DFT results

[DFT-PBEsol] CuO2Br [R-3m], (11-20) surface, 7.9 Å film: workfunction = 5.8 eV
[DFT-r2SCAN] MgZnBi, neutral Mg_Zn center in a sheet, periodic cell with 24 atoms: distance between the outermost atomic planes = 4.731 Å, largest host-atom relaxation distance = 0.551 Å
[DFT-r2SCAN] BiInO₃ [Pnma]: V/N = 14 Å3/atom [experiment: volume 13.99 Å³/atom (diffraction)]
[DFT-r2SCAN] L12 AgCu₃ [Pm3̄m], neutral Vac_Ag center, periodic cell with 32 atoms: near-Fermi-level density of states (DOS, window half-width ≈ 0.4 eV) = 0.299 states/eV per atom
[DFT-PBEsol] Ba₂SrO₃ [Fddd]: enthalpy of formation = -2.7 eV atom⁻¹
[DFT-PBEsol] CsLiHgF₆ (112̄0) surface [P312], 5.5 Å thick film (remark: doubtful: the cells may differ in a second way, such as a distortion that only some of them made, so their differences needn't come from the stated change): ionization energy = 7.7 eV
[r²SCAN+SOC] BaIrGe [P4/nmm], As_Ge center, 1/16 substitution: near-Fermi-level density of states (DOS, window half-width ≈ 0.4 eV) = 0.530 states/eV per atom
[DFT-r2SCAN] InAl₂BP₄ [R3m], Sn_Al center (site 1 of 2), 1/8 substitution: ΔE_sub = 2.3 eV
[DFT-r2SCAN] Ti₂Ni₃ (001) surface [Cmcm], 8.5 Å thick film: average nearest-neighbor distance = 2.415 Å, z_max − z_min of the slab's atomic positions = 6.517 Å, minimum nearest-neighbour distance = 2.359 Å
[DFT-r2SCAN] ScAlN2 [P4/nmm], (001) surface, 8.4 Å film: electron affinity (EA) = 2.0 eV
[PBEsol+DMFT] NiZn₂O₄ [Imma], Cd_Zn center (6-fold site), 1/8 substitution: largest persistent d-electron local moment in the paramagnet = 0.301 μB, max. d-shell μ_inst = 1.235 μB
[rVV10] ZrSn₃SSe₇ [P1], Te_Se center (site 1 of 7), 1/14 substitution: unit-cell parameter a = 3.900 Å, cell parameter along the b axis = 6.807 Å, cell length c = 12.88 Å, doped-site bond distance d_avg, averaged over the 3 nearest neighbours = 2.986 Å, relative variation of the volume per atom = 2.133 %
[r²SCAN+D3(BJ)] CsMg2Zn2As3 [P-4m2], neutral As-on-Mg antisite, 32-atom cell: net μ_spin per cell = 0.937 μB, largest single-site spin moment (m_max) = 0.267 μB
[MS-B86bl] Zr₂Ni₄ZnAl (101̄0) surface [P3̄m1], 14.1 Å thick film (remark: doubtful: it includes the strain energy of another functional's geometry): specific surface energy = 2.4 J m-2
[r²SCAN+D3(BJ)] In₂GaSe₃ [C2/m], Si_In center (next to 1 In and 3 Se), 1/12 substitution: unit-cell parameter a = 11.23 Å, cell parameter along the b axis = 3.958 Å, cell length c = 14.63 Å, doped-site bond distance d_avg, averaged over the 4 nearest neighbours = 2.465 Å, relative variation of the volume per atom = -1.716 %
[HSE12] Fe₄Co (0001) surface [P3̄m1], 19.2 Å thick film: calculated E_g = 0.0 eV
[DFT-PBEsol] Ni3Cu2Ga [Cmmm]: Debye temperature from elastic constants = 409.9 K
[DFT (LDA)] Rh₂CuGe [Fm3̄m], neutral Nᵢ center, periodic cell with 32 atoms: near-Fermi-level density of states (DOS, window half-width ≈ 0.4 eV) = 0.420 states/eV per atom
[DFT-HSE06] Co₅Pd₄Ni [P3m1], Pt_Co center (site 3 of 5), 20% Pt substitution: near-Fermi-level density of states (DOS, window half-width ≈ 0.4 eV) = 0.400 states/eV per atom, near-E_F spin polarization = -36.22 %, net μ_spin per cell = 10.92 μB, largest single-site spin moment (m_max) = 2.363 μB
[DFT-HSE06] cubic perovskite BaRuO₃ [Pm3̄m]: total magnetic moment per atom = 0.4 μB per atom [experiment: saturation moment per atom 0.16 μB (3C cubic perovskite)]
[DFT-PBEsol] La₆PS₅ (010) surface [C2/m], 12.4 Å thick film (remark: doubtful): near-Fermi-level density of states (DOS, window half-width ≈ 0.2 eV) = 0.401 states/eV per atom
[DFT-HSE06] β-HgS [F-43m] (remark: doubtful: differences from other cells or methods may come from unequal k-meshes, smearings or other settings): calculated largest energy gap near the Fermi level = 0.444 eV, calculated highest occupied to lowest unoccupied eigenvalue gap = 0.444 eV [experiment: HgS (F-43m): optical gap 0.54 eV (film, absorption edge from transmission and reflection)]
[DFT-PBEsol] La₂Au₃Zn₆ [P31m], neutral Vac_Au center, periodic cell with 33 atoms: near-Fermi-level density of states (DOS, window half-width ≈ 0.4 eV) = 0.573 states/eV per atom
[DFT-r2SCAN] Cs₂PdH₄ [I4/mmm]: enthalpy of formation = -0.4 eV atom⁻¹
[HISS] ordered InP₀.₅As₀.₅ [Pca2₁]: calculated direct gap E_g,dir = 0.280 eV
[DFT-HSE06] L12 TaRh₃ [Pm3̄m], Ti_Rh center, 1/24 substitution: ΔE_sub = 0.1 eV
[MACE-MPA-0 (machine-learned potential)] SnSi4 [Imma], neutral Si interstitial, 50-atom cell, Si-rich: E_form = 2.3 eV
[WC] In₂AlSb₃ (010) surface [Pmmn], 11.7 Å thick film: workfunction = 4.1 eV
[BEEF-vdW] CrNbCN [R3m], Sn_Nb center, 1/7 substitution: near-Fermi-level density of states (DOS, window half-width ≈ 0.4 eV) = 0.365 states/eV per atom, near-E_F spin polarization = 10.68 %, net μ_spin per cell = 14.78 μB, largest single-site spin moment (m_max) = 2.404 μB
[DFT-PBEsol] La₂Cr₄Si₃GeC₂ [I4mm]: enthalpy of formation = -0.5 eV atom⁻¹
[DFT-r2SCAN] GaAl₂AsSb₂ [Cm], neutral Sb_Al center (next to 1 As and 3 Sb), periodic cell with 36 atoms: calculated largest energy gap near the Fermi level = 0.411 eV, calculated highest occupied to lowest unoccupied eigenvalue gap = 0.043 eV
[DFT-PBEsol] LaZr₂Ga₂ [I4/mmm], neutral Ga_La center, periodic cell with 25 atoms: near-Fermi-level density of states (DOS, window half-width ≈ 0.4 eV) = 1.087 states/eV per atom